In₅BP₂As₄ in P4mm, #99 by HSE (remark: doubtful: it includes the strain energy of another functional's geometry) -> heat of formation 0.19 eV/atom
RhPt₆Ag₃ in P3m1, #156 by MACE-MPA-0 (machine-learned potential) -> lowest Γ-point phonon frequency excluding acoustic modes (imaginary reported as negative) 14.69 cm^-1
Ti₃Cr₂C₂N₃ in I4mm, #107, at 4 GPa by PET-OMat-S (machine-learned potential) -> volume 9.3 Å^3/atom
BaSnO3 in R-3m by SevenNet-0 (machine-learned potential) -> volume 16.1 Å^3/atom [expt.: BaSnO3 (Pm-3m): volume = 13.87 Å³/atom (diffraction)]
CuHg2GaSe4 in Fmm2 by PBEsol+U (remark: doubtful: it includes the strain energy of another functional's geometry) -> ΔE relative to the I4̄ configuration 12.01 meV/atom
MnPtSi₂ in P2₁, #4, spins ferromagnetic by GGA-PBEsol -> near-Fermi-level density of states (DOS, window half-width ≈ 0.2 eV) 0.312 states/eV per atom, electron spin polarization in an energy window around EF -37.50 %, maximum site-projected spin moment 1.094 Bohr magnetons
KBaP in F-43m by GGA-PBEsol -> computed electronic band gap 1.10 eV
Au₂ZnGeSe₄ in Pmn2₁, #31 by GGA-PBEsol -> volume 23.8 Å^3/atom
Mn₄CuC₂As in P6̄m2, #187 by HSE (remark: doubtful) -> B0 62 GPa
FeCo₅Ga₂ in I4/mmm, #139 by GGA-PBEsol -> lattice constant a 3.969 Å, cell length c 11.31 Å, ρ 9.135 g/cm3, mean distance to the closest neighbouring atom 2.423 Å
ordered NaGaSe₀.₅Te₁.₅ in Fmm2, #42 by GGA-PBEsol -> heat of formation -0.63 eV/atom
As₄Se₂S₃ in C2/c, #15, -1.2% uniaxial strain along [100] by MGGAC -> E_onset (α = 10 μm⁻¹) 2.250 eV, reflectance at 589 nm 30.54 %, 589 nm refractive index 3.436, 193 nm refractive index 2.062, optical extinction coefficient at a wavelength of 193 nm 1.764
Cd₃BeS₃Se in P4/mmm, #123 by PET-MAD-S 1.6 (machine-learned potential) (remark: without LO-TO splitting) -> top zone-centre optical mode 304 cm^-1
chalcopyrite CuBSe₂, at 3 GPa by AM05 -> computed electronic band gap 1.33 eV
AlAsSSe₃ in P1, #1 by AFQMC -> cohesive energy (E_coh) 3.344 eV/atom
Pb₂H₃I in P3̄m1, #164 by HSE -> computed electronic band gap 0.00 eV
ordered CuCNTe₀.₅Se₀.₅ in P3m1, #156 by PBEsol+D3(BJ) -> orientationally averaged effective hole mass (harmonic average) 0.455 mₑ
Ba₂WCuO₆ in I4/mmm, #139, +1% biaxial strain in the (001) plane by BEEF-vdW -> total magnetic moment per atom 0.10 μ_B/atom
barium titanium selenide (BaTiSe₃) in P4mm, #99 by SOGGA -> volume 24.6 Å^3/atom
La₂Pd₂Au₃ in C2/m, #12, -1.5% biaxial strain in the (010) plane by PBEsol+DMFT -> largest local d moment surviving at long times in the paramagnet 0.013 Bohr magnetons, maximum instantaneous local moment of a d shell 0.695 Bohr magnetons, quasiparticle mass enhancement 1.005
Mg₅Lu in P4/mmm, #123 by GGA-PBEsol -> volume 23.1 Å^3/atom
Sn4S3Se in Amm2 by evGW0@r2SCAN -> computed electronic band gap 0.57 eV [expt.: SnS0.75Se0.25 (alloy, orthorhombic, Pnma): smallest direct gap = 1.2 eV (film, UV-Vis transmission)]
Ni₆InSn₂ in C2/m, #12 by GGA-PBEsol -> heat of formation -0.07 eV/atom
MgMoN₂ in P6₃/mmc, #194, +3% shear strain between [11-20] and [0001] by AM05 -> E_strained − E_unstrained 4.765 meV/atom, shearing stress 5.312 GPa
ZnAl₂GeO₆ in R3, #146 by GGA-PBEsol -> B0 218 GPa
MgV₄Co₅ in P4/mmm, #123 by r²SCAN -> computed electronic band gap 0.00 eV
Nb₃TeI₇ in P3m1, #156, -1.6% uniaxial strain along [11-20] by r2SCAN+D3(BJ) -> lattice constant a 7.659 Å, cell length c 6.968 Å, ρ 6.136 g/cm3, mean distance to the closest neighbouring atom 2.800 Å, shortest center-to-vertex distance in the Nb coordination polyhedron 2.705 Å, first-shell Nb bond distance (max.) 3.060 Å
MnAu₂Sn in Fm3̄m, #225, -1.5% uniaxial strain along [111] by GGA-PBEsol -> element-resolved orbital moment for the most magnetic element -0.007 Bohr magnetons, E_strained − E_unstrained 1.222 meV/atom, uniaxial stress σ (positive in tension) -1.504 GPa
NbZr2SiC4 in P3m1 by r²SCAN -> heat of formation -0.18 eV/atom
Mg2NiLi in Fm-3m by MACE-MPA-0 (machine-learned potential) -> volume 16.1 Å^3/atom
Ge₂ZnO₃ in P2₁/m, #11, on the lattice of Sn2ZnO3 by rev-vdW-DF2 -> me* 0.84 mₑ
La2Pd2Ag in Cmmm by MACE-MPA-0 (machine-learned potential) (remark: without LO-TO splitting) -> top zone-centre optical mode 128 cm^-1